DFT results

When spinel MgGa2O4 (Fd-3m) is calculated with DFT-r2SCAN, the shear modulus is 85 GPa and the modulus of elasticity is 222 GPa.

When Hf₃Si₂₁N₃₂ (No. 174) is calculated with DFT-r2SCAN, the formation enthalpy is -1.3 eV per atom.

We ran DFT-r2SCAN on Pb₃Cd₂S₃F₄ (No. 5) and found that its theoretical direct band gap is 2.71 eV.

We ran DFT-r2SCAN on GdCu6AlSb6F42 (P-1) and found that its V/N is 14 A^3/atom.

We ran DFT-PBEsol on KCo₂Al₉ (No. 191) and found that its V/N is 17 A^3/atom.

We ran r²SCAN+rVV10 on YBiS3 (Pnma) and found that its V/N is 23 A^3/atom.

When the (130) surface plane of Ta₃WSi₂ (No. 42) is calculated with DFT-r2SCAN, the E_surf is 2.7 J/m².

We ran DFT-r2SCAN on MgMo₂O₇ (No. 205) and found that its mass density is 3.06 g/cm3 and its E_coh per atom is 5.59 eV per atom.

When CsYTe2 (R-3m) is calculated with r²SCAN+rVV10, the mass density is 5.09 g/cm3, the E_compound − E_competing phases is -88 meV per atom and the E_coh per atom is 4.20 eV per atom.

We ran a learned potential, on slabs that it relaxed and DFT didn't on SrLa₃Sb₂ (No. 129) and found that its area-weighted surface energy of the Wulff shape (MLIP-relaxed slabs, no DFT relaxation) is 0.72 J/m², its surface area share of the dominant form in the equilibrium morphology (slabs relaxed by ML potential, not DFT) is 39 %, its equilibrium morphology flatness from MLFF-optimised slabs without DFT re-optimisation is 1.5, its elongation of the equilibrium crystal shape from slabs relaxed with a machine-learned potential rather than DFT is 1 and its Wulff shape sphericity (MLIP-relaxed slabs, no DFT relaxation) is 0.88.

When a neutral vacancy on the O sublattice (V_{O}) in BZT (Ba₃ZnTa₂O₉) is calculated with DFT-r2SCAN, the vacancy-induced change in total magnetic moment is 0.00 μ_B.

We ran the study of adsorption in the RPA (on RPBE's orbitals and structures) on the (001) surface of VRu3 (C2/m) (sites: 2) and found that its RPA energy of atop CO relative to its most stable non-atop site is -0.18 eV.

When Cd₂CoMnSi₂O₁₀ (No. 2) is calculated with DFT-r2SCAN, the mass density is 5.41 g/cm3, the E_compound − E_competing phases is 68 meV per atom and the E_coh per atom is 5.00 eV per atom.

We ran DFT-HSE06 on Ca₁₀(O₂)(PO₄)₆ (No. 147) and found that its theoretical band gap Eg is 5.1 eV.

We ran DFT-r2SCAN on K₂Ba₂Zr₂Nb₁₀O₁₇F₂ (No. 139) and found that its V/N is 14 A^3/atom.

When Cu2ThO4 (I41/a) is calculated with r²SCAN+U, the shear modulus is 63 GPa and the modulus of elasticity is 169 GPa.

When Sc₃Os₂Si₃ (No. 63) is calculated with DFT-r2SCAN, the net magnetization is 0.0 Bohr magnetons per atom.

We ran DFT-r2SCAN on the (0001) surface of RbScZr2O2N2 (R3m) and found that its E_surf is 0.2 J/m².

When Zn₂Mo₃O₈ (No. 186) (NM calculation) is calculated with DFT-HSE06, the V/N is 11 A^3/atom. Measurements on Zn2Mo3O8 (P63mc) find a volume of 11.00 Å³/atom (18 K, diffraction).

We ran DFT-HSE06 on HgCd₃Ta₄O₁₄ (No. 166) and found that its theoretical band gap Eg is 3.1 eV.

When NbGe₂ (No. 63) is calculated with DFT-r2SCAN, the formation enthalpy is -0.2 eV per atom. In the lab, NbGe2 (P6222) shows a formation enthalpy of -20.8 kcal/mol (298 K).

We ran r²SCAN+rVV10 on Ga₂Ge₂AsTe (No. 166) and found that its mass density is 5.36 g/cm3, its E_compound − E_competing phases is 19 meV per atom and its E_coh per atom is 3.56 eV per atom.

When TcGa₂Al (No. 136) is calculated with DFT-r2SCAN, the mass density is 6.04 g/cm3, the E_compound − E_competing phases is 153 meV per atom, the E_coh per atom is 4.07 eV per atom and the density of states at the Fermi energy is 0.47 per eV per atom.

When Ti5Ga2 (Imma) is calculated with DFT-PBEsol, the net magnetization is 0.0 Bohr magnetons per atom.

When the (111) surface plane of L12-ordered Cu₃Ag is calculated with DFT-r2SCAN, the work function is 4.7 eV.

We ran DFT-r2SCAN on Ga₂Si₃O₉ (No. 2) and found that its theoretical band gap Eg is 4.6 eV.

We ran DFT-r2SCAN on Ge₃Te₅ (No. 164) and found that its shear modulus is 7 GPa and its modulus of elasticity is 18 GPa.

When CsGaS3 (P21/c) is calculated with DFT-HSE06, the theoretical band gap Eg is 3.6 eV. Measurements on it find a band gap of 2.78 eV (powder, optical absorption edge).

When CsPt₂Ge₂ (No. 69) is calculated with DFT-r2SCAN, the formation enthalpy is -0.5 eV per atom.

When the H interstitial (Hᵢ) in Sc₂MnRh (No. 225) is calculated with DFT-r2SCAN, the M_tot(host cell + one H atom) − M_tot(host cell) is 0.06 μ_B and the decrease in total magnetic moment on adding one H atom is -0.06 μ_B.

We ran r²SCAN0 on Ba₃₅PtO₃₆ (No. 38) and found that its net magnetization is 0.0 Bohr magnetons per atom.

We ran the study of a defect in HSE06 (on r²SCAN's structures) on F substituting for O (F_{O}) in Cs₂RbGaO₃ (No. 12) and found that its HSE06 defect acceptor level above the VBM is 3.43 eV, its min(ET − EV, EC − ET) for the deepest defect level in HSE06 is 0.73 eV and its HSE06 donor transition level of the dopant below the conduction-band minimum is 0.73 eV.